Computed values

zinc-blende SnC [F-43m] | rSCAN | energy of formation: 0.70 eV/atom
ZnTlGaO₄ [R3m, no. 160], -1% uniaxial strain along [11-20] | PET-OMAD-S (machine-learned potential) | volume: 12.2 Å³/atom
α-cristobalite silicon(IV) oxide, -1% biaxial strain in the (100) plane | GGA-PBEsol | energy relative to the unstrained cell: 0.726 meV/atom | mean in-plane stress, positive in tension: -0.383 GPa
HfCrFe₂ [P4/mmm, no. 123] | GGA-PBEsol | lattice constant a: 2.800 Å | lattice constant c: 6.464 Å | density: 11.21 g/cm³ | mean distance to the nearest neighbour: 2.469 Å | shortest distance from Hf to its first shell of neighbours: 2.763 Å | longest distance from Hf to its first shell of neighbours: 2.800 Å
Sc₂GaAl₃N₆ [Cm, no. 8] | MACE-MPA-0+D3(BJ) (machine-learned potential) (remark: without LO-TO splitting) | top optical phonon: 738 cm-1
Hf2Ti2VN5 [I4/mmm], +2% biaxial strain in the (001) plane | GGA-PBE | density of states within about 0.2 eV of the Fermi level: 0.544 states/eV per atom | energy relative to the unstrained cell: 15.10 meV/atom | mean in-plane stress, positive in tension: 11.23 GPa
Bi₈Se₉ [R3̄m, no. 166] | GFN1-xTB (tight binding) | elastic constant C44: 20.26 GPa | Poisson's ratio (Hill average): 0.344
ilmenite NaSbO3 [R-3], +1% biaxial strain in the (0001) plane, other dimensions held | PET-OMat-S (machine-learned potential) | energy relative to the unstrained cell: 2.310 meV/atom | mean in-plane stress, positive in tension: 2.681 GPa
ZrTa3Nb4N8 [P3m1], at 12 GPa | r²SCAN | density of states within about 0.4 eV of the Fermi level: 0.209 states/eV per atom
CdIn2S4 [Fd-3m] | GGA-PBEsol (remark: without LO-TO splitting) | top optical phonon: 351 cm-1; vs measured: highest zone-centre phonon = 366 cm⁻¹ (spinel, 300 K, A1g, Raman)
Sn₃Zn₂O₅ [R3̄m, no. 166] | r2SCAN+rVV10 | volume: 13.1 Å³/atom
Nb3AsP2 [C2], +2.4% biaxial strain in the (100) plane | PET-OMAD-S (machine-learned potential) | energy relative to the unstrained cell: 16.34 meV/atom | mean in-plane stress, positive in tension: 6.553 GPa
Lu2FeCoC2 [Pmmm] | PET-OMat-S (machine-learned potential) | bulk modulus: 140 GPa
BST 50/50 [P4/mmm, no. 123], -1.2% uniaxial strain along [100] | r²SCAN | volume: 12.3 Å³/atom
tungsten(IV) sulfide, free-standing 2D crystal | HSE | electron affinity: 3.79 eV
TiSiN₂O [Cc, no. 9], +2.4% biaxial strain in the (001) plane, other dimensions held | HSE06+D3(BJ) | theoretical band gap: 3.57 eV
WMoO₆, free-standing 2D crystal, +1.6% biaxial strain in its plane | HSE06@PBE (remark: doubtful) | electron affinity: 6.23 eV
Cd₂SSe [P4̄m2, no. 115] | AM05 | bulk modulus: 54 GPa
SrTl [Pm-3m], +2.4% biaxial strain in the (001) plane | GGA-PBEsol (remark: without LO-TO splitting) | top optical phonon: 88 cm-1
TaTe2, sheet | GGA-PBE | lowest optical phonon at the zone centre (negative if imaginary): 105.2 cm⁻¹
Pb₄Hg₄S₇Se [Cm, no. 8] | GGA-PBEsol | volume: 28.9 Å³/atom
zinc-blende BeSe [F-43m] | PET-OMat-S (machine-learned potential) | volume: 17.4 Å³/atom
FePt2Ni [Pmmm], +2.4% uniaxial strain along [001] | GGA-PBEsol | theoretical band gap: 0.00 eV
Sn3Si7 [R3m] | GGA-PBEsol | density of states within about 0.2 eV of the Fermi level: 0.071 states/eV per atom
Sb₂AlP₂As [P3m1, no. 156] | GGA-PBEsol | energy of formation: 0.06 eV/atom
Ge₄SSe₂Te [Pm, no. 6], -2% biaxial strain in the (001) plane | PBE0@PBE | theoretical band gap: 1.26 eV
L12 FeNi₃ [Pm3̄m, no. 221] | SevenNet-0 (machine-learned potential) | volume: 11.0 Å³/atom; vs measured: volume = 11.14 Å³/atom (diffraction)
PbGeTi₂O₆ [P4/mmm, no. 123], at 20 GPa | GGA-PBEsol | volume: 10.7 Å³/atom
WN [P63/mmc] | r²SCAN | volume: 10.1 Å³/atom; vs measured: WN (P-6m2): volume = 10.23 Å³/atom (diffraction)
delafossite InAgO₂ [R3̄m, no. 166], on the lattice of LuAgO2 | GGA-PBEsol | theoretical smallest direct gap: 0.960 eV; vs measured: unstrained InAgO2 (3-layer polytype, R-3m): smallest direct gap = 3.0 eV (powder, diffuse reflectance)
In₂SeS [R3m, no. 160] | PBE+D3(BJ) | volume: 27.4 Å³/atom
FeCo₃PtNi₃ [Pmm2, no. 25], -1.2% uniaxial strain along [010] | GGA-PBEsol | net moment: 1.25 μB/atom